{"compound": "MgHg2Cd8RhS12", "space_group": "#1", "method": "r2SCAN+rVV10", "volume per atom [A^3/atom]": 24.5}
{"compound": "SnGe3S6", "space_group": "#4", "method": "DFT-r2SCAN", "volume per atom [A^3/atom]": 26.3}
{"compound": "K2Th5Sb6", "space_group": "#166", "method": "r2SCAN+rVV10", "volume per atom [A^3/atom]": 37.2}
{"compound": "Sr3Ga2As2S2", "space_group": "#166", "method": "DFT-r2SCAN", "volume per atom [A^3/atom]": 25.8}
{"compound": "BeZrN2", "space_group": "P3m1", "method": "DFT-r2SCAN", "volume per atom [A^3/atom]": 10.7}
{"compound": "MgPt2Te2", "space_group": "R-3m", "method": "DFT-r2SCAN", "volume per atom [A^3/atom]": 21.7}
{"compound": "RhIr3GaGe3", "space_group": "#6", "method": "DFT-PBEsol", "volume per atom [A^3/atom]": 15.4}
{"compound": "Ti3V2Re4Pd", "space_group": "P4/mmm", "method": "DFT-r2SCAN", "volume per atom [A^3/atom]": 14.6}
{"compound": "LiGdHg22Cd8S32", "space_group": "P-42m", "method": "r2SCAN+rVV10", "volume per atom [A^3/atom]": 25.4}
{"compound": "K2In2GeSe6", "space_group": "#9", "method": "r2SCAN+rVV10", "volume per atom [A^3/atom]": 31.1}
{"compound": "La2Hf3O9", "space_group": "P-3c1", "method": "DFT-r2SCAN", "volume per atom [A^3/atom]": 14.4}
{"compound": "Ca5Ag12ZnTe12", "space_group": "#162", "method": "HSEsol", "volume per atom [A^3/atom]": 26.0}
{"compound": "Pt14CuGe", "space_group": "#10", "method": "DFT-r2SCAN", "volume per atom [A^3/atom]": 15.1}
{"compound": "silicon diarsenide", "space_group": "#62", "expt.": "SiAs2 (Pa-3): volume = 18.21 Å³/atom (diffraction)", "method": "DFT-r2SCAN", "volume per atom [A^3/atom]": 24.5}
{"compound": "Mg9PdSi10P20", "space_group": "#82", "method": "DFT-r2SCAN", "volume per atom [A^3/atom]": 20.6}
{"compound": "Ta4C3Sb2", "space_group": "#164", "method": "r2SCAN+rVV10", "volume per atom [A^3/atom]": 15.7}